Calculated properties

At the PET-OMat-S (machine-learned potential) level, Zn2Sn2As3P [C2] shows an average volume per atom of 25.5 Å³/atom. According to r2SCAN+rVV10, LaNiO6Br [P312] (remark: not the ground state) has a formation enthalpy of -1.21 eV atom⁻¹. According to SevenNet-0 (machine-learned potential), Ag6InSb [I4/mmm] has an average volume per atom of 20.2 Å³/atom. At the GGA-PBEsol level, ordered Mg0.5Zn0.5S [P-4m2] shows a static relative permittivity of 7.8. According to r²SCAN, K6Na6BiP3 [Cm] has an average of the 11 shortest interatomic distances from the P site of 3.321 Å. According to r2SCAN+SOC, Ti3Te [Pm-3n] has an average volume per atom of 17.4 Å³/atom. According to GGA-PBEsol, TaMo3 [Fm-3m] has a second-order elastic constant C44 of 96.35 GPa, a ν (Hill average) of 0.310, a polycrystalline longitudinal sound velocity of 5.841 km/s, a shear sound speed (polycrystalline) of 3.067 km/s and an elastic Debye temperature θ_D of 406.7 K. At the r2SCAN+D3(BJ) level, monoclinic aluminum niobate (remark: doubtful) shows an electron effective mass of 1.34 m_e. According to BEEF-vdW, Mn2FeAs [F-43m] ((110) plane strained biaxially by +2%) (remark: doubtful) has an average DOS within approximately ±0.2 eV of the Fermi level of 0.731 states/eV per atom, a mean Fermi speed of 1.690 10⁵ m/s, a spin polarization ratio near the Fermi energy of 97.39 % and a maximum spin magnetic moment on a single atom of 2.696 μB. At the DFT-LDA level, ZnAl2B6 [P6_3/mmc] (remark: doubtful: it includes the strain energy of another functional's geometry) shows an energy measured from that of the P6/mmm ordering with an unlike-pair fraction of 50% of 4.797 meV/atom. Experiment gives unstrained IrO2 (P42/mnm) a volume of 10.68 Å³/atom (diffraction). At the PET-OMat-S (machine-learned potential) level, IrO2 (iridium oxide) [Pa-3] ((001) plane strained biaxially by +1.5%) shows an average volume per atom of 10.2 Å³/atom. According to HSE12, Sr4Zr4O11 [Amm2] has a calculated direct band gap of 1.524 eV.